Computed values

PET-OMat-S (machine-learned potential) gives B1 In2 P3 [I-4m2] a polycrystalline shear modulus in the Voigt-Reuss-Hill approximation of 38.09 GPa, a VRH Young's modulus of 98.45 GPa, a single-crystal elastic constant C11 of 129.3 GPa, a single-crystal elastic constant C12 of 38.14 GPa, a single-crystal elastic constant C13 of 60.25 GPa and a single-crystal elastic constant C33 of 141.1 GPa. MACE-MPA-0 (machine-learned potential) gives Ta2GeC [P63/mmc] an atomic volume of 14.1 Å3/atom. r²SCAN gives NaCl-type scandium monoselenide ((110)-plane biaxial strain: +1.5%) (remark: without LO-TO splitting) a highest phonon wavenumber at q = 0 (without LO–TO splitting) of 237 1/cm. WC gives Ag4 Sr1 [I4/mmm] (remark: doubtful: it includes the strain energy of another functional's geometry) an E_f of -0.11 eV/atom. WC predicts that ScPO4 [Cmmm] has a calculated VBM–CBM gap of 1.18 eV. Experiment gives ScPO4 (I41/amd) an optical gap of 7.0 eV (single crystal, excitonic). PET-OMAD-S (machine-learned potential) gives As2 Bi1 Cs1 Zn4 [P4/mmm] an atomic volume of 24.3 Å3/atom. GGA-PBEsol gives Cd1 Na2 O4 Sn1 [I-4] an atomic volume of 15.9 Å3/atom. HSE12 predicts that Cs2VF4 [I4/mmm] has a magnetic moment per atom of 0.00 μ_B/atom. LDA gives Mo1 Pd4 W1 [P4/mmm] (remark: doubtful: it includes the strain energy of another functional's geometry) an E_f of -0.12 eV/atom. r2SCAN+D3(BJ) predicts that In1 La2 Sb1 Te6 [Cm] has an atomic volume of 36.9 Å3/atom. WC predicts that Pd1 Y1 [Cmcm] has an average DOS within approximately ±0.2 eV of the Fermi level of 0.680 states/eV per atom and an avg. Fermi velocity vF of 4.746 10⁵ m/s. HISS predicts that cobalt monosilicide [Immm] (strained +1.12% in shear between [010] and [001]) has an average DOS within approximately ±0.2 eV of the Fermi level of 0.154 states/eV per atom, an avg. Fermi velocity vF of 6.153 10⁵ m/s, an E_strain of 0.676 meV per atom and a shear stress of 1.766 GPa. PET-OMAD-S (machine-learned potential) predicts that As1 In4 P1 Sb2 [P-42m] (remark: without LO-TO splitting) has a highest phonon wavenumber at q = 0 (without LO–TO splitting) of 280 1/cm. HSE gives In7 P6 Sb1 [R3m] an atomic volume of 26.9 Å3/atom. HSE06+D3(BJ) predicts that VTe4 [C2/c] has a magnetic moment per atom of 0.20 μ_B/atom. HSE12s gives AgCuZnGeTe4 [I-4] (remark: doubtful) a calculated VBM–CBM gap of 0.53 eV.